{"compound": "Tm4BS3", "space_group": "Cmmm, no. 65", "method": "r2SCAN", "cell volume per atom [Å³/atom]": 19.7}
{"compound": "GaCsP", "space_group": "Immm, no. 71", "method": "HSE06", "cell volume per atom [Å³/atom]": 33.6}
{"compound": "Zn7Ag6", "space_group": "R-3m, no. 166", "method": "r2SCAN", "cell volume per atom [Å³/atom]": 15.4}
{"compound": "huntite (CaMg3C4O12)", "measured": "volume 10.20 Å³/atom (diffraction)", "method": "r2SCAN", "cell volume per atom [Å³/atom]": 10.1}
{"compound": "UMgF6", "space_group": "Fm-3m, no. 225", "method": "r2SCAN", "cell volume per atom [Å³/atom]": 18.1}
{"compound": "AlZrHf2N", "space_group": "Cmcm, no. 63", "method": "r2SCAN", "cell volume per atom [Å³/atom]": 16.9}
{"compound": "RuYCa2O6", "space_group": "Pc, no. 7", "method": "r2SCAN", "cell volume per atom [Å³/atom]": 12.6}
{"compound": "Ta3InO9", "space_group": "P2_1/m, no. 11", "method": "r²SCAN+rVV10", "cell volume per atom [Å³/atom]": 11.9}
{"compound": "ordered ZnTe0.2Se0.8", "space_group": "I-4, no. 82", "method": "r2SCAN", "cell volume per atom [Å³/atom]": 23.8}
{"compound": "InZnFe6N2", "space_group": "R-3m, no. 166", "method": "r2SCAN", "cell volume per atom [Å³/atom]": 11.6}
{"compound": "ScP3O9", "space_group": "Cc, no. 9", "measured": "ScP3O9 (I-43d): volume 14.33 Å³/atom (diffraction)", "method": "r2SCAN", "cell volume per atom [Å³/atom]": 13.3}
{"compound": "Ir2Ta2La", "space_group": "I4/mmm, no. 139", "method": "r2SCAN", "cell volume per atom [Å³/atom]": 21.2}